Simulation summary

Task: estimate the PBEsol result for a neutral missing phosphorus atom (VP) (site 2 of 4) in Al6P4AsSb in Pm (48-site supercell).
Answer: total spin magnetic moment of the cell 1 μ_B and maximum atom-resolved spin moment 0.107 μ_B

Task: estimate the rev-vdW-DF2 result for an isolated sheet of CdCl2-type CoCl2 in R-3m (2L) (remark: doubtful: the gap is so narrow that the bands may be crossed or inverted).
Answer: computed E_gap 0.11 eV
Experiment gives CoCl2 (R-3m) a band gap of 3.9 eV (film, 1 layer, scanning tunnelling spectroscopy at low temperature).